[PBEsol] tetragonal AgCeSb₂ (No. 129): length of lattice vector a = 4.351 Å, c-axis lattice parameter = 10.18 Å, crystallographic density Dx = 8.473 g/cc, mean nearest-neighbour distance = 2.993 Å, smallest interatomic separation = 2.857 Å; vs experimental value: a = 4.364, c = 10.69 Å (polycrystal, quoted from Sologub et al.)
[LDA] MgZnO2 (P-4m2): length of lattice vector a = 3.215 Å, c-axis lattice parameter = 4.430 Å